First-principles data

rock-salt CsF (Fm$\bar{3}$m) by GW (G0W0 from LDA) => computed band-gap energy 8.45 eV; vs experiment: band gap 9.9 eV (rocksalt)
Cu6SnMoS8 (Pm), -0.5% biaxial strain in the (001) plane by PBEsol (remark: doubtful: the gap is so narrow that the bands may be crossed or inverted) => computed band-gap energy 0.13 eV
tetragonal Pb$_{2}$SSe (P4/mmm), +2.4% biaxial strain in the (110) plane by HSE06 => computed band-gap energy 0.64 eV; vs experiment: unstrained PbS0.5Se0.5 (alloy, Fm-3m): band gap 0.33 eV (300 K)
cubic BSb by PBEsol => computed band-gap energy 0.66 eV
monoclinic InCu$_{7}$O$_{4}$ (C2/m), +2.25% biaxial strain in the (001) plane by HSE03 => computed band-gap energy 1.04 eV
tetragonal Ba$_{2}$ZrTiO$_{6}$ (P4/mmm), +3% biaxial strain in the (001) plane by revTPSS => computed band-gap energy 1.76 eV; vs experiment: unstrained Ba2ZrTiO6 (alloy, Pm-3m): band gap 3.3 eV (diffuse reflectance)
2H-SiC (P6$_{3}$mc), started as wurtzite by HSE06@PBE => computed band-gap energy 3.24 eV; vs experiment: band gap 3.33 eV (optical)
anatase TiO$_{2}$, at 2 GPa by GW (G0W0 from PBE) => computed band-gap energy 3.58 eV; vs experiment: TiO2 (anatase, I41/amd) at ambient pressure: band gap 3.2 eV (bulk value)